First-principles data

Q: What does PBE+D3 give for Cs3HI2 in P4/mmm?
A: The formation energy per atom is -1.19 eV/atom.

Q: What does TPSS give for C14 ZrMn2 (remark: doubtful: it includes the strain energy of another functional's geometry)?
A: The formation energy per atom is -0.19 eV/atom.
Measurements on ZrMn2 (P63/mmc) find a formation enthalpy of -66.6 kJ/mol (high-temperature drop calorimetry).

Q: What does MACE-MPA-0 (machine-learned potential) give for Si3GeSn2 in Cm?
A: The formation energy per atom is 0.11 eV/atom.

Q: What does DFT-PBEsol give for RePt9 in P-6m2 (remark: doubtful: it includes the strain energy of another functional's geometry)?
A: The formation energy per atom is 0.02 eV/atom.

Task: estimate the DFT-PBE result for Ta2NbCN2 in Pm.
Answer: formation energy per atom -0.89 eV/atom

Task: estimate the DFT-PBE result for Co2PtSi6 in P-3m1.
Answer: formation energy per atom -0.46 eV/atom

Task: estimate the BLYP result for Ru2Ir2Co in R3m (remark: doubtful: it includes the strain energy of another functional's geometry).
Answer: formation energy per atom 0.13 eV/atom

Q: What does SevenNet-0 (machine-learned potential) give for Fe2RhCo in Fm-3m?
A: The formation energy per atom is -0.06 eV/atom.

Task: estimate the TPSS result for Ni3TlTe3 in P63/m (remark: doubtful: it includes the strain energy of another functional's geometry).
Answer: formation energy per atom -0.16 eV/atom

Q: What does WC give for SrPd2As2 in P4/nmm (remark: doubtful: it includes the strain energy of another functional's geometry)?
A: The formation energy per atom is -0.78 eV/atom.

Task: estimate the DFT-PBEsol result for Ba2SrHf3O9 in Cmmm.
Answer: formation energy per atom -3.39 eV/atom

Task: estimate the PET-OMAD-S (machine-learned potential) result for ordered ZnS0.875Se0.125 in Fmm2 (remark: doubtful: it includes the strain energy of another functional's geometry).
Answer: formation energy per atom -0.46 eV/atom

Task: estimate the DFT-PBEsol result for Cr3InN in Pm-3m.
Answer: formation energy per atom -0.17 eV/atom

Q: What does revPBE+D3(BJ) give for In2NSb in R-3m (remark: doubtful: it includes the strain energy of another functional's geometry)?
A: The formation energy per atom is 0.30 eV/atom.

Task: estimate the PET-MAD-S 1.6 (machine-learned potential) result for palladium disulfide (PdS2) in P63/mmc (remark: doubtful: it includes the strain energy of another functional's geometry).
Answer: formation energy per atom 0.11 eV/atom
Experimentally, PdS2 (Pbca) has a formation enthalpy of -81.2 kJ/mol, or -0.281 eV/atom (298 K).

Q: What does DFT (LDA) give for BaSrTi2O6 in P4mm (remark: doubtful: it includes the strain energy of another functional's geometry)?
A: The formation energy per atom is -3.54 eV/atom.

Q: What does r2SCAN+rVV10 give for Sn4SSe2Te in Pm?
A: The formation energy per atom is -0.43 eV/atom.

Q: What does DFT-PBEsol give for TlGaF4 in I-4m2?
A: The formation energy per atom is -2.28 eV/atom.

Task: estimate the PW91 result for TaNbSb2 in Imm2.
Answer: formation energy per atom -0.07 eV/atom

Q: What does WC give for Hf2TiN3 in C2/c (remark: doubtful: it includes the strain energy of another functional's geometry)?
A: The formation energy per atom is -2.12 eV/atom.

Q: What does DFT (LDA) give for CrVO4-type indium orthovanadate?
A: The formation energy per atom is -2.34 eV/atom.

Task: estimate the PET-OMat-S (machine-learned potential) result for ordered Sn0.1Si0.4Ge0.5 in I-4.
Answer: formation energy per atom 0.04 eV/atom

Task: estimate the DFT-PBEsol result for Ag5Al3Sb4 in Pmm2.
Answer: formation energy per atom 0.10 eV/atom

Task: estimate the MACE-MPA-0+D3(BJ) (machine-learned potential) result for ordered Sc0.5In0.5N in Fd-3m.
Answer: formation energy per atom -0.97 eV/atom